Compound	Symmetry	Case	expt.	Functional	Remark	Result
SnZnSeTe	R3m	(11-20) surface, 4.1 Å film	-	PBE	-	surface energy per unit area 0.1 J m-2
rock-salt ThN	Fm-3m	S substituting for N, 1 in 16	-	r2SCAN	doubtful	substitution energy E_sub 0.1 eV
β-indium(II) selenide	-	two-dimensional structure, 3-layer-thick film	InSe (P63/mmc): band gap 1.34 eV (as the energy of the lowest free exciton, at 17 K, by optical absorption, on a single crystal)	LDA (VWN)	-	calculated lowest direct bandgap 0.721 eV
MgCd4Se3Te2	R3m	(11-20) surface, 8.8 Å film	-	PBEsol	-	electron affinity 4.1 eV
Y₂OTe₂	No. 187	(112̄0) slab, slab thickness = 6.0 Å	-	HSE06@PBE	-	calculated band gap E_g 1.6 eV
CuO	P42/mmc	(101) surface, 5.0 Å film	-	PBE	doubtful: it includes the strain energy of another functional's geometry	surface energy per unit area 0.8 J m-2
aluminum gallium arsenide (Al₂GaAs₃)	No. 36	-	-	LDA	-	mean atomic volume 22 Å^3/atom
In₄GaSbAs₄	No. 44	-	-	PET-OMat-S (machine-learned potential)	-	mean atomic volume 30 Å^3/atom
silver indium ditelluride	No. 122	-	band gap 0.95 eV (chalcopyrite, thermal gap at 0 K)	PBE+D3(BJ)	-	calculated band gap E_g 0.2 eV
InGa₂As₂Sb	No. 8	neutral In_Ga center, -1% biaxial strain in the (001) plane of the ordered structure, 30-atom supercell	-	r2SCAN	-	calculated highest occupied to lowest unoccupied eigenvalue gap 0.100 eV
molybdenum monophosphide	No. 38	neutral Moᵢ center, biaxially strained by +2% in the (101̄0) plane, cell of 32 atoms	-	PBE	-	displacement d_max of the most displaced host atom 0.626 angstrom
Ge₃Si₃N₈	No. 146	neutral v_N center (next to 3 Ge), pure-element reservoirs, 28-atom supercell	-	PET-OMat-S (machine-learned potential)	-	E_f 2.0 eV
C15 NaPt₂	No. 227	neutral v_Pt center, in the platinum-rich limit, using a cell of 24 atoms	-	PBE	-	E_f 1.7 eV
scandium indium nitride (Sc₄InN₅)	No. 166	Zr_Sc center (site 1 of 2), 25% Zr doping	-	PBE	-	unit cell dimension a 3.238 angstrom; unit cell dimension c 39.59 angstrom; avg. dopant–NN distance (6 neighbors) 2.271 angstrom; ΔV_atom/V_atom 1.259 %
zirconium disulphide	-	Se_S center in a sheet, substituted fraction x = 1/24	-	HSE06	-	electron affinity 5.1 eV
SnGe₄SiN₈	No. 12	-	-	LDA	doubtful: it includes the strain energy of another functional's geometry	ΔE_f -0.4 eV atom⁻¹
MgCd2Zn2S5	Cm	neutral Zn-on-Cd antisite (site 2 of 2), 30-atom cell, from the pure elements	-	PET-OMAD-S (machine-learned potential)	-	E_f -0.4 eV
Ta-Co-W compound TaCoW₂	No. 216	neutral v_W center (next to 4 Co and 4 W), 32-atom simulation cell	-	TPSS	not the ground state	density of states within about 0.4 eV of the Fermi energy 0.661 states/eV per atom; spin polarization near E_F 18.14 %; total spin moment per cell 10.07 Bohr magnetons; highest spin magnetic moment among all atomic sites 1.335 Bohr magnetons
zinc-blende boron monophosphide	-	(110) slab, slab thickness = 14.4 Å	-	PBEsol	-	surface energy per unit area 2.2 J m-2
wurtzite aluminium arsenide	No. 186	(101̄0) slab, slab thickness = 10.3 Å	AlAs (F-43m): ionisation energy 6 eV	RPBE	-	IP 5.2 eV
Fe-Ru compound FeRu₃	No. 194	(0001) slab, slab thickness = 10.4 Å	-	PBEsol	doubtful	density of states within about 0.2 eV of the Fermi energy 1.310 states/eV per atom
zirconium(IV) silicate	No. 119	-	ZrSiO4 (I41/amd): volume 10.93 Å³/atom (diffraction)	rigid-ion Morse (force field)	doubtful: it relaxed to a cell whose proportions differ from the given one's by over 8%	mean atomic volume 12 Å^3/atom
SnSiO₄	No. 82	(100) slab, slab thickness = 7.9 Å	-	PBEsol	-	surface energy per unit area 0.4 J m-2
w-boron nitride	No. 186	(112̄0) slab, slab thickness = 8.9 Å	-	WC	-	IP 6.7 eV
cadmium(II) telluride	-	(110) slab, slab thickness = 11.5 Å	-	revPBE+D3	doubtful: it includes the strain energy of another functional's geometry	surface energy per unit area 0.4 J m-2
magnesium tin nitride	No. 187	neutral v_N center (next to 2 Mg and 3 Sn), 32-atom simulation cell	-	PBE	-	average outward relaxation of the first-neighbor shell around the defect 0.004 angstrom; displacement d_max of the most displaced host atom 0.084 angstrom
Ge2S3Se	R-3m	-	-	r2SCAN	-	bulk modulus B_0 57 GPa
barium scandium tantalum oxide (Ba₂ScTaO₆)	No. 123	-	-	PBE	-	unit cell dimension a 4.127 angstrom; unit cell dimension c 8.389 angstrom
CsSc3Au2Te6	C2/m	-	-	PET-OMat-S (machine-learned potential)	-	isotropic shear modulus μ (Hill approximation) 15.10 GPa; Young's modulus (Voigt–Reuss–Hill average) 39.01 GPa; Poisson's ratio (Voigt–Reuss–Hill average) 0.292; longitudinal wave velocity of the polycrystalline aggregate 2.871 km/s; transverse sound velocity v_t of the polycrystalline aggregate 1.556 km/s; θ_D from the mean sound velocity 163.4 K
titanium indium carbide (Ti₂InC)	No. 194	(112̄0) slab, slab thickness = 6.2 Å	-	PET-MAD-S 1.6 (machine-learned potential)	-	surface energy per unit area 2.3 J m-2
niobium boride (Nb₃B₂)	No. 127	(100) slab, slab thickness = 9.2 Å	-	PBEsol	-	average distance from each atom to its closest neighbor 2.153 angstrom; slab thickness between the outermost nuclei 8.000 angstrom; separation of the closest pair of atoms 1.757 angstrom
zirconium hafnium selenide (Zr₃HfSe₈)	No. 25	two-dimensional structure, 1-layer	-	HSE06@PBE	-	calculated band gap E_g 1.8 eV